Q: What does LDA+SOC give for MgHgBr4 (P-4m2) (remark: doubtful: it includes the strain energy of another functional's geometry)?
A: The heat of formation is -1.2 eV per atom.

Q: What does TASK give for BeZnS2 (I-42d)?
A: The m_e* is 0.39 m0.

Task: estimate the LAK result for Cs₃BrI₂ (P4/mmm) (biaxial ε_∥ = +1.5%, (001) plane).
Answer: calculated lowest direct band-gap energy E_dir 4.608 eV

Q: What does LDA give for tetragonal WO₃ (P4/nmm) (biaxial ε_∥ = -0.8%, (001) plane)?
A: The V/N is 14 Å³/atom.
When unstrained WO3 (P4/nmm) is measured, the volume is 13.83 Å³/atom (diffraction).

Task: estimate the PET-OMat-S+D3(BJ) (machine-learned potential) result for wurtzite InAs (biaxial ε_∥ = -3%, (0001) plane).
Answer: lowest optical phonon frequency at Γ (imaginary shown as negative) 33.54 cm-1

Q: What does revPBE+D3(BJ) give for the gallium aluminum arsenide Ga₂Al₃As₅ (I4̄m2) (biaxial ε_∥ = +0.8%, (001) plane)?
A: The m_e* is 0.12 m0.

Task: estimate the PBE+D4 result for Li₂CO₃ (C2/m).
Answer: m_e* 1.73 m0

Task: estimate the LDA result for Nb4VN5 (R-3m).
Answer: calculated E_gap 0.0 eV

Task: estimate the r2SCAN+D4 result for a sheet of Sb2Te3.
Answer: IP 4.9 eV

Q: What does GLLB-SC give for 10H-ZnS (ε_[112̄0] = -1.5%, uniaxial)?
A: The hole conductivity effective mass (directional harmonic mean) is 0.506 m0.
In the lab, unstrained ZnS (phase not stated) shows a hole mass of 0.59 m_e.

Task: estimate the HSE06@PBE result for ZrSi₃O₈ (R3m).
Answer: calculated lowest direct band-gap energy E_dir 6.155 eV

Q: What does PET-OMAD-S (machine-learned potential) give for B3 ZrC?
A: The bulk modulus K is 149 GPa.
Measurements on ZrC (cubic, Fm-3m) find a bulk modulus of 223 GPa (polycrystal, 293 K).

Q: What does PBE+D3(BJ) give for ZnBeSeTe (Pmm2) (biaxial ε_∥ = +2.4%, (100) plane) (remark: doubtful)?
A: The static relative permittivity is 15.

Task: estimate the rSCAN result for intermetallic CrMn₂ (Fmmm) (remark: doubtful).
Answer: calculated E_gap 0.0 eV

Task: estimate the LDA result for the cesium potassium chloride CsKCl₂ (Cmcm) (remark: doubtful: it includes the strain energy of another functional's geometry).
Answer: heat of formation -2.1 eV per atom

Q: What does HSE06@PBE give for Zn₂SeTe (R3m)?
A: The calculated E_gap is 1.4 eV.
Experiment gives ZnSe0.5Te0.5 (alloy, F-43m) a band gap of 2.3 eV.